rutile TiO2 in P42/mnm, -0.8% uniaxial strain along [001] by GW (G0W0 from PBE) => computed band-gap energy 3.1 eV; vs expt.: unstrained TiO2 (rutile, P42/mnm): band gap 3.0 eV
monoclinic SnCd6SeTe6 in #8 by PBEsol (remark: doubtful: it includes the strain energy of another functional's geometry) => ΔHf -0.3 eV/atom
cubic ordered Sn0.5Ge0.5 in #216 by PBE (remark: doubtful: it includes the strain energy of another functional's geometry) => total-energy difference E − E_P-3m1 -96.26 meV atom⁻¹
rhombohedral Co7NiSi8 in #146 by PBEsol => mean density of states in a window of roughly ±0.4 eV centred on EF 0.302 states/eV per atom
monoclinic Ga3Se2S in #8 by PBE+D3(BJ) => nearest-neighbor distance averaged over all atoms 2.406 Å, lattice parameter a 18.99 Å, lattice parameter b 3.714 Å, unit-cell parameter c 8.991 Å, lattice angle β of the conventional cell 117.3 °, average of the 4 shortest interatomic distances from the Ga site 2.435 Å
4H-ZnS in #186, (0001) biaxial strain, ε = -0.75% by PBE => cell volume per atom 20 Å3/atom; vs expt.: unstrained ZnS (4-layer polytype, P63mc): volume 19.81 Å³/atom (diffraction)
hexagonal TaN in #186 by r2SCAN => θD from elastic constants 358.8 K
monoclinic PdNiGeSi in #6, (001) biaxial strain, ε = +3% by PBEsol => cell volume per atom 14 Å3/atom
alpha-MnTe in #194, (0001) biaxial strain, ε = -3% by SevenNet-l3i5 (machine-learned potential) (remark: doubtful: it relaxed to a cell whose proportions differ from the given one's by over 8%) => E_strained − E_unstrained 10.79 meV atom⁻¹, mean in-plane stress (negative in compression) -2.255 GPa
orthorhombic Ru2RhCo in #25, (001) biaxial strain, ε = +1% by PET-OMat-S (machine-learned potential) => E_strained − E_unstrained 3.875 meV atom⁻¹, mean in-plane stress (negative in compression) 4.623 GPa
monoclinic ordered Ge0.75Sn0.25Se0.875Te0.125 in #6, (001) biaxial strain, ε = +3% by r2SCAN (remark: doubtful) => longest Se–X distance (X = first-shell neighbor) 3.211 Å
orthorhombic PtPdFe2 in #47 by PET-OMat-S (machine-learned potential) => Hill-averaged shear modulus GH 83.37 GPa, E_Hill 213.4 GPa, Voigt-Reuss-Hill Poisson ratio ν_VRH 0.280, longitudinal sound velocity vl (polycrystalline) 4.699 km/s, aggregate shear-wave velocity VS 2.599 km/s, θD from elastic constants 358.6 K
monoclinic ordered Hf0.5Ti0.5MoO4 in #10, uniaxial strain ∥ [001]: +1% by SevenNet-l3i5 (machine-learned potential) => cell volume per atom 12 Å3/atom
trigonal ordered Si0.5Ge0.5 in #156 by LDA => C33 202.7 GPa, C44 47.82 GPa
tetragonal V2MnNi in #123 by SevenNet-l3i5 (machine-learned potential) => ΔHf -0.2 eV/atom
rhombohedral HfTi6C7 in #166, (0001) biaxial strain, ε = -4.5% by PET-OMat-S (machine-learned potential) => cell volume per atom 10 Å3/atom